Computed values

1. MgSn5O6 in Cm: MACE-MPA-0+D3(BJ) (machine-learned potential) ΔE$_f$ -1.64 eV per atom
2. Co4HfZrSi4 in C2/m: PBEsol density of electronic states g(E) within roughly 0.2 eV on either side of the Fermi level 0.525 states/eV per atom
3. CaMgTi2O6 in I-42m: PBE (remark: doubtful: it includes the strain energy of another functional's geometry) ΔE$_f$ -2.90 eV per atom
4. Ba$_2$PrSbO$_6$ in Fm$\bar{3}$m, +1.6% equibiaxial strain in (110): PBEsol spin polarization around the Fermi energy 100 %, maximum atom-resolved spin moment 1.805 Bohr magnetons, total energy per atom referenced to zero strain 5.095 meV per atom, mean biaxial stress (tension positive) 3.320 GPa
5. HfZrSnSe$_6$, sheet, constrained to the HfZrTiSe$_6$ lattice: HSE06 ionization potential (IP) 6.05 eV
6. TiW3 in C2/m, -2% uniaxial strain along [010]: PBEsol density of electronic states g(E) within roughly 0.2 eV on either side of the Fermi level 0.657 states/eV per atom, total energy per atom referenced to zero strain 5.526 meV per atom, applied uniaxial stress (σ > 0 for tension) -5.772 GPa
7. LaYO$_3$ in P3m1: PBE calculated E$_{gap}$ 4.04 eV
8. TiSn$_3$S$_7$Se in P3m1: PET-OMat-S+D3(BJ) (machine-learned potential) average volume per atom 22.1 Å³ per atom
9. WRuO$_4$ in Cmmm, -2.25% biaxial strain in (100), no Poisson relaxation: PBEsol avg. NN distance r$_{NN}$ 1.919 angstrom, shortest O–neighbor distance in the first coordination shell 1.916 angstrom, distance from O to its farthest first-shell neighbor 1.996 angstrom
10. Sb4SeTe5 in P1, -1% biaxial strain in the (010) plane: HSE06 calculated lowest direct bandgap 0.297 eV
11. TaTiN$_2$ in P4/mmm, +0.8% equibiaxial strain in (001): LDA density of electronic states g(E) within roughly 0.2 eV on either side of the Fermi level 0.418 states/eV per atom, average Fermi velocity 8.778 10⁵ m/s, total energy per atom referenced to zero strain 3.241 meV per atom, mean biaxial stress (tension positive) 6.668 GPa
12. ζ′-Au$_5$Sn, -1.5% axial strain in the [1$\bar{1}$00] direction: PBE average volume per atom 18.9 Å³ per atom [measured: unstrained Au5Sn (R32): volume = 17.88 Å³/atom (diffraction)]